crystal & space group & case & theory & remark & result & measured \\
\hline
HfNbAlC & No. 164 & N substitutional on C (next to 6 Hf), 1 in 8 & PET-OMAD-S (machine-learned potential) & - & substitution energy -2.1 eV & - \\
ordered Hf$_{0.5}$Zr$_{0.5}$S$_{0.5}$Se$_{1.5}$ & No. 156 & under +0.75% of biaxial strain in the (0001) plane & HSE06@PBE & - & theoretical widest gap near the Fermi level 1.190 eV; theoretical gap between filled and empty levels 1.190 eV & - \\
CsKAg4Cl4IBr & Pm & - & PET-OMat-S+D3(BJ) (machine-learned potential) & doubtful: it relaxed to a cell whose proportions differ from the given one's by over 8% & volume 29 Å³ per atom & - \\
ordered Hg$_{0.5}$Zn$_{0.5}$F$_2$ & - & film with its surfaces parallel to the (100) planes, about 10 Å thick ({110} on the underlying tetragonal axes), with Br for the outermost F & LDA & - & mean distance to the nearest neighbour 2.105 Å; height between the outermost atoms 10.94 Å; distance from a replaced site to the nearest atom of the rest of the film 2.472 Å & - \\
(100)-oriented In$_2$Al$_5$ surface & No. 12 & 8.9 Å film & PBE & doubtful & density of states within about 0.2 eV of the Fermi level 0.423 states/eV per atom & - \\
ordered PtS$_{0.5}$Se$_{1.5}$ & No. 10 & - & rev-vdW-DF2 & - & formation energy -0.4 eV per atom & - \\
(10-10)-oriented ordered Sn$_{0.5}$Ge$_{0.5}$ surface & No. 164 & 11.1 Å film, hydrogen-capped & PBE & - & work function 4.3 eV & - \\
FeCo4 & Immm & - & MEAM (force field) & - & lowest optical phonon at the zone centre (negative if imaginary) 92.11 cm⁻¹ & - \\
cubic perovskite strontium ferrate(IV) & No. 221 & - & PBE & - & density of states within about 0.4 eV of the Fermi level 0.255 states/eV per atom; spin polarisation near the Fermi level -32.11 %; largest spin moment on one atom 2.875 μB & ordered moment 2.96 μB (cubic perovskite, single crystal, for Fe, 2 K, single-crystal neutron diffraction) \\
SiGe5N8 & Pm & neutral Si-on-Ge antisite (site 1 of 5), 28-atom cell, from the pure elements & SevenNet-l3i5+D3(BJ) (machine-learned potential) & - & formation energy -2.4 eV & - \\
(100)-oriented theta-alumina surface & - & 5.8 Å film & MS2 & - & ionization potential 7.1 eV & - \\
W$_2$CO & No. 156 & - & PBEsol & - & formation energy -0.2 eV per atom & - \\
(10-10)-oriented wurtzite silicon carbide surface & - & 13.3 Å film, hydrogen-capped & PBE & - & ionization potential 5.0 eV & - \\
ThRu2B2 & Fddd & (001) surface, 5.0 Å film & PBEsol & - & density of states within about 0.2 eV of the Fermi level 0.368 states/eV per atom & - \\
hexagonal LaCl3 & P63/m & (0001) surface, 6.5 Å film & PBEsol & - & mean distance to the nearest neighbour 2.774 Å; distance between the film's outermost nuclei 4.583 Å; shortest distance between two atoms 2.723 Å & - \\
(11-20)-oriented ordered W$_{0.5}$Mo$_{0.5}$B$_2$ surface & No. 160 & 6.0 Å film & PBEsol & - & mean distance to the nearest neighbour 1.880 Å; distance between the film's outermost nuclei 4.652 Å; shortest distance between two atoms 1.655 Å & - \\
zinc-blende CdSe & F-43m & (110) surface, 6.6 Å film & LDA & doubtful: it includes the strain energy of another functional's geometry & surface energy 0.4 J/m² & - \\
W$_3$SeS$_5$ & - & 2D slab & r2SCAN & doubtful: it includes the strain energy of another functional's geometry & energy of mixing from WSe2 and WS2 as such sheets 0.403 meV/atom & - \\
(11-20)-oriented WSiC$_2$ surface & No. 160 & 6.2 Å film & PBEsol & doubtful: it includes the strain energy of another functional's geometry & surface energy 2.3 J/m² & - \\
ordered Sc$_{0.8}$Al$_{0.2}$N & No. 166 & - & AM05 & doubtful: the gap is so narrow that the bands may be crossed or inverted & theoretical band gap 0.1 eV & - \\
TiN (titanium nitride) & - & (110) slab, 13.5 Å film & PBE & - & surface energy 2.6 J/m² & - \\
(0001)-oriented α-quartz silica surface & No. 154 & 12.7 Å film & PBE+D3(BJ) & doubtful: it includes the strain energy of another functional's geometry & surface energy 2.3 J/m² & SiO2 (quartz, P3121): mean surface energy 0.78 J/m² (powder) \\
MgZrTiO$_5$ & No. 38 & N substitutional on O (next to 2 Mg and 2 Ti), 5% N & PBEsol & - & net spin moment of the cell 0.999 μB; largest spin moment on one atom 0.468 μB & - \\
Nb$_2$CP MAX phase & - & - & PBEsol & - & volume 13 Å³ per atom & - \\
Mg2Cu3Si & P63/mmc & (10-10) surface, 12.9 Å film & PBEsol & - & density of states within about 0.2 eV of the Fermi level 0.296 states/eV per atom & - \\
α-molybdenum trioxide & - & 2D slab, 1 layer & PBE & - & theoretical band gap 1.6 eV & bulk MoO3 (Pnma): band gap 2.8 eV (powder, diffuse reflectance) \\
Sn & Fm-3m & neutral Sn vacancy, 27-atom cell, from the pure elements & GFN1-xTB (tight binding) & - & formation energy 2.0 eV & Sn (I41/amd): vacancy formation energy 0.51 eV (single-vacancy assignment uncertain) \\
Li$_2$AgSn & No. 216 & Mg substitutional on Ag, 1 in 8 & SevenNet-l3i5 (machine-learned potential) & - & substitution energy 0.1 eV & - \\
BiSbSeTe$_2$ & No. 12 & 2D slab, 2 layers & HSE06@PBE & - & theoretical band gap 0.7 eV & - \\
Si$_2$GeN$_4$ & No. 11 & C substitutional on N (site 3 of 4), 1 in 16 & PBE+D3(BJ) & doubtful: it includes the strain energy of another functional's geometry & substitution energy 3.3 eV & - \\
(0001)-oriented ordered Si$_{0.5}$Ge$_{0.5}$ surface & No. 187 & 12.9 Å film, hydrogen-capped & PBE & doubtful: it includes the strain energy of another functional's geometry & surface energy relative to the bulk and H2 molecules 0.265 J/m² & - \\
(0001)-oriented VAlBi surface & No. 151 & 4.8 Å film & vdW-DF-cx & - & density of states within about 0.2 eV of the Fermi level 0.741 states/eV per atom; spin polarisation near the Fermi level 8.66 %; largest spin moment on one atom 0.110 μB & - \\